First-principles data

We ran HSE06@PBE on a 2D sheet of BiSbTe3 (+0.8% biaxial strain in its plane) and found that its CBM depth below vacuum is 4.2 eV.

When cubic BaF2 is calculated with PBE+D3 (remark: without LO-TO splitting), the highest-frequency Γ mode without LO–TO splitting is 238 cm-1. Measurements on BaF2 (Fm-3m) find a highest zone-centre phonon of 240.9 cm⁻¹ (fluorite, single crystal, 300 K, Raman spectroscopy).

We ran PBEsol on orthorhombic LiNb2O5 (space group Cmmm, orthorhombic) (+1.5% uniaxial strain along [010]) and found that its theoretical band gap is 0.0 eV.

We ran PBE+D3 on cubic BP (-2% uniaxial strain along [110]) (remark: doubtful) and found that its average volume per atom is 11 Å3/atom. Measurements on unstrained BP (F-43m) find a volume of 11.77 Å³/atom (diffraction).

We ran PBEsol on orthorhombic Ag3Cu3Sn2 (space group Pmm2, orthorhombic) (-3% biaxial strain in the (001) plane, other dimensions held) (remark: doubtful: the k-mesh, or the interpolation on it, may be too coarse) and found that its DOS near E_F (about ±0.2 eV) is 0.260 states/eV per atom.

We ran HSE06 on cubic TiGe (space group F-43m, cubic) and found that its theoretical band gap is 0.6 eV.

We ran PBE+D3(BJ) on rhombohedral Cd2AsCl (space group R3m, rhombohedral) and found that its heat of formation is -0.3 eV atom⁻¹.

We ran PBE on CaMg7Sn4 (space group P-43m) and found that its theoretical band gap is 0.0 eV.

We ran HSE06 on rhombohedral CuZnSn2O6 (space group R3, rhombohedral) and found that its highest spin magnetic moment among all atomic sites is 0.693 Bohr magnetons.

We ran PBE on orthorhombic Ag5CuSn2 (space group Immm, orthorhombic) and found that its a-axis length is 3.613 angstrom, its unit-cell parameter b is 4.327 angstrom, its c-axis lattice parameter is 20.54 angstrom, its theoretical density is 8.693 g/cm^3, its average nearest-neighbour interatomic distance is 2.818 angstrom and its min. Sn–1NN distance is 3.002 angstrom.

We ran PET-OMat-S (machine-learned potential) on trigonal GaAlNAs (space group P3m1, trigonal) (+4.5% uniaxial strain along [1-100]) and found that its energy relative to the unstrained structure is 9.087 meV atom⁻¹ and its applied uniaxial stress (σ > 0 for tension) is 3.206 GPa.

When cubic BaZrO3 (space group Pm-3m) (+1.5% biaxial strain in the (001) plane) is calculated with rigid-ion Morse (force field), the energy relative to the unstrained structure is 8.226 meV atom⁻¹ and the average in-plane stress (σ_xx + σ_yy)/2 (tensile > 0) is 5.715 GPa.